Formula & Space group & Case & Functional & Result & experimental value \\
\hline
Pt2Sc2O7 & Fd-3m & - & r2SCAN & formation energy from the elements -2.15 eV atom⁻¹ & - \\
HfAu$_{2}$ & I4/mmm & spin polarisation off & r2SCAN & shear elastic modulus 33.5 GPa; Young's modulus 94.4 GPa & - \\
warwickite-type MgInBO$_{4}$ & - & - & r2SCAN & shear elastic modulus 96 GPa; Young's modulus 244 GPa & - \\
TiO2 & Pbcn & - & HSE06 & calculated energy band gap 3.90 eV & TiO2 (anatase, I41/amd): band gap 3.23 eV \\
BaSi2 & P6/mmm & - & r2SCAN+rVV10 & calculated energy band gap 0.00 eV & BaSi2 (orthorhombic, BaSi2 type, Pnma): band gap 1.3 eV (300 K, indirect; one of two listed values) \\
Pd$_{3}$Pb$_{3}$Bi$_{4}$ & Immm & spin polarisation off & r2SCAN+rVV10 & volume per atom 26.4 Å3/atom & - \\
ZrNb$_{2}$C$_{3}$ & Immm & - & r2SCAN & volume per atom 11.8 Å3/atom & - \\
Co$_{2}$Ni$_{2}$Zn & I4/mmm & - & r2SCAN & largest site-resolved magnetic moment 1.99 μB; magnetisation μ$_{0M}$ 0.00 T; magnitude of the spin polarisation P at the Fermi energy 0.00 %; FM stabilisation energy against the most favourable competing order -8 meV per magnetic atom & - \\
TiMoGa$_{6}$ & P4/mmm & - & r2SCAN & formation energy from the elements -0.26 eV atom⁻¹ & - \\
CaLaMgTaO$_{6}$ & Pc & - & TASK & calculated direct–fundamental bandgap difference (TASK) 0.02 eV & - \\
YLF (LiYF$_{4}$) & Ia$\bar{3}$d & - & r2SCAN & shear elastic modulus 27 GPa; Young's modulus 72 GPa & LiYF4 (I41/a): shear modulus 32 GPa, Young's modulus 75 GPa \\
IrPd$_{8}$Au$_{3}$Sb$_{12}$ & P$\bar{3}$1m & - & r2SCAN & shear elastic modulus 28 GPa; Young's modulus 76 GPa & - \\
Ta$_{3}$Ag & C2/m & (001) facet & PBEsol & surface formation energy 1.19 J/m^2 & - \\
TlLaSe$_{2}$ & P6$_{3}$/mmc & - & r2SCAN & volume per atom 32.5 Å3/atom & - \\
3R-boron nitride & - & - & GW (G₀W₀@r2SCAN) & calculated energy band gap 6.43 eV & optical gap 5.95 eV (3-layer polytype, 8 K, micro-photoluminescence) \\
Fe$_{2}$Co$_{13}$ & P$\bar{1}$ & - & r2SCAN & net magnetization 1.95 Bohr magnetons per atom & - \\
RhTc$_{2}$O$_{6}$ & P$\bar{3}$1m & point defect v$_{\mathrm{O}}^{0}$ & r2SCAN with the RPA's correction & oxygen vacancy energy E$_{vac}$ with the random-phase approximation (RPA) correction 3.51 eV & - \\
Ti$_{2}$Nb$_{2}$W$_{2}$HgBi & Cmcm & - & r2SCAN & ρ 11.37 g cm⁻³; decomposition energy ΔE$_{d}$ (compound minus competing phases) 52 meV/atom; atomization energy per atom 5.19 eV atom⁻¹; N(E$_{F}$) 0.60 per eV per atom & - \\
Sr$_{5}$Cr$_{2}$O$_{7}$ & Immm & - & r2SCAN & largest site-resolved magnetic moment 2.68 μB; magnetisation μ$_{0M}$ 0.00 T; FM stabilisation energy against the most favourable competing order -270 meV per magnetic atom & - \\
GaAlO$_{3}$ & Pna2$_{1}$ & - & r2SCAN & formation energy from the elements -2.67 eV atom⁻¹ & - \\
Ti$_{3}$CrC$_{4}$ & P6$_{3}$/mmc & - & PBEsol & net magnetization 0.00 Bohr magnetons per atom & - \\
scandium(III) selenide (Sc$_{2}$Se$_{3}$) & Fddd & - & an optimally tuned hybrid with spin-orbit coupling & calculated energy band gap 1.68 eV & band gap 2.13 eV \\
WOsC & P63mc & - & r2SCAN & net magnetization 0.00 Bohr magnetons per atom & - \\
ordered Ga$_{0.5}$Al$_{1.5}$O$_{3}$ & P$\bar{1}$ & - & r2SCAN & formation energy from the elements -2.99 eV atom⁻¹ & - \\